Computed values

| compound | symmetry | functional | result | lab value |
|---|---|---|---|---|
| fergusonite LuNbO4 | C2/c | HSE06, of the electrons alone, at long wavelengths | birefringence Δn 0.112; n 2.075 | - |
| ZnSiO3 | R-3c | a calculation of effective masses (r2SCAN on HSE06's structure, without spin-orbit coupling) | mh* along the lightest direction 1.94 m_0; mh* along the heaviest direction 2.75 m_0; splitting between the top two valence bands at the VBM 0.00 eV; minimum interband spacing to the next-higher band over near-edge electron states 1.46 eV; smallest energy separation to the next band among states near the valence band maximum 0.00 eV | - |
| ScZrN2 | R-3m | r2SCAN meta-GGA | density ρ 5.82 g/cc; E_compound − E_competing phases 11 meV per atom; cohesive energy Ec 6.92 eV atom⁻¹; DOS at the Fermi level 0.24 per eV per atom | - |
| WC | P63/mmc | r2SCAN meta-GGA | net magnetic moment μ 0.00 Bohr magnetons per atom | - |
| Sc2CO | R-3m | r2SCAN meta-GGA | density ρ 4.09 g/cc; cohesive energy Ec 6.75 eV atom⁻¹; DOS at the Fermi level 0.02 per eV per atom | - |
| LuRu2Ge2 | I4/mmm | linear response in PBEsol | electron-phonon coupling strength 0.34 | - |
| wurtzite InAs | P63mc | HSE06 hybrid DFT | theoretical minimum direct band gap 0.41 eV; density ρ 5.53 g/cc; E_compound − E_competing phases 7 meV per atom | InAs (F-43m): density 5.66 g/cm³ (given as specific gravity); InAs (wurtzite, P63mc): band gap 0.44 eV (nanostructure, 300 K, polarized photocurrent spectroscopy) |
| Ru3RhB6 | P-6m2 | r2SCAN meta-GGA | ΔHf -0.32 eV atom⁻¹ | - |
| Ga2O3 | Cc | r2SCAN meta-GGA | hydrostatic piezoelectric coefficient dh 2.9 pC/N; largest shear piezoelectric strain constant 14.7 pC/N; largest squared coupling factor of the thickness-shear mode 5.9 % | - |
| cubic Ba2CaWO6 | - | r2SCAN meta-GGA | max(⟨me*⟩, ⟨mh*⟩) 2.52 m_0; average effective mass m* of the heavier charge carrier relative to that of the lighter one 2.87 | - |
| Na2PbSCl2 | I4/mmm | r2SCAN meta-GGA | net magnetic moment μ 0.00 Bohr magnetons per atom | - |
| ZrSb2 | P4/nmm | DFT (PBEsol) | mean atomic volume 23.8 Å^3/atom | ZrSb2 (Pnnm): volume 24.13 Å³/atom (diffraction) |
| Pt3Ge | I4/mcm | r2SCAN meta-GGA | density ρ 17.88 g/cc; E_compound − E_competing phases 13 meV per atom; cohesive energy Ec 5.54 eV atom⁻¹; DOS at the Fermi level 0.17 per eV per atom | - |
| ScZr | Pmmn | PBEsol, Reuss's bound at 300 K | bulk modulus in the Reuss approximation at 300 K calculated with the PBEsol functional 76 GPa | - |
| Tl2CdThSe4 | P2/m | r2SCAN meta-GGA | density ρ 7.47 g/cc; E_compound − E_competing phases 50 meV per atom; cohesive energy Ec 3.77 eV atom⁻¹ | - |
| Ni2P3S | Pm | r2SCAN meta-GGA | theoretical Eg 0.00 eV | - |
| AuS | C2/m | r2SCAN+rVV10 | mean atomic volume 20.9 Å^3/atom | - |
| YNi2ScO6 | R3 | HSE06 hybrid DFT | theoretical minimum direct band gap 2.56 eV; density ρ 5.47 g/cc | - |
| Li2Ge2Te3 | R-3m | r2SCAN+rVV10 | ΔHf -0.45 eV atom⁻¹ | - |
| Sr(N3)Cl | P21/m | HSE06 hybrid DFT | theoretical Eg 5.57 eV | - |
| B4SeS3 | P3m1 | r2SCAN meta-GGA | theoretical minimum direct band gap 3.22 eV | - |
| half-Heusler TiRuSb | - | r2SCAN meta-GGA | degree of current spin polarization (negative when minority-spin dominated) -75 %; minimum plasma frequency over all directions 3.46 eV; maximum plasma frequency over all directions 3.46 eV; resistivity × mean free path (ρλ) 13.4 10⁻¹⁶ Ω m²; ρ × λ (best axis) 13.4 10⁻¹⁶ Ω m²; product of bulk resistivity and mean free path along the least favourable axis 13.4 10⁻¹⁶ Ω m² | - |
| Ir2ZnAl | P4/mmm | r2SCAN meta-GGA | density ρ 14.72 g/cc; E_compound − E_competing phases 12 meV per atom; cohesive energy Ec 5.48 eV atom⁻¹; DOS at the Fermi level 0.24 per eV per atom | - |
| MgScS2 | R-3m | r2SCAN meta-GGA | net magnetic moment μ 0.00 Bohr magnetons per atom | - |
| Ga2Sb2Te5 | R3m | r2SCAN+rVV10 | mean atomic volume 32.0 Å^3/atom | - |
| Pd3Ga | Pm-3m | DFT-LDA | ΔHf -0.47 eV atom⁻¹ | - |
| K3Y(BO3)2 | Pnnm | r2SCAN meta-GGA | density ρ 3.05 g/cc; E_compound − E_competing phases -44 meV per atom; cohesive energy Ec 5.71 eV atom⁻¹ | - |
| Ba2ThPoO6 | R-3 | DD-r2SCANH with spin-orbit coupling | Eg^dir − Eg (DD-r2SCANH) 0.00 eV | - |
| KRuHgAs | P4/nmm | r2SCAN meta-GGA | ΔHf -0.40 eV atom⁻¹ | - |
| KCuCdTe2 | I-4m2 | r2SCAN+rVV10 | ΔHf -0.59 eV atom⁻¹ | - |
| RbMnBi | P4/nmm | r2SCAN+rVV10 | density ρ 5.88 g/cc; E_compound − E_competing phases -56 meV per atom; cohesive energy Ec 2.66 eV atom⁻¹ | - |
| ScZrTc2 | Fm-3m | r2SCAN meta-GGA | ΔHf -0.22 eV atom⁻¹ | - |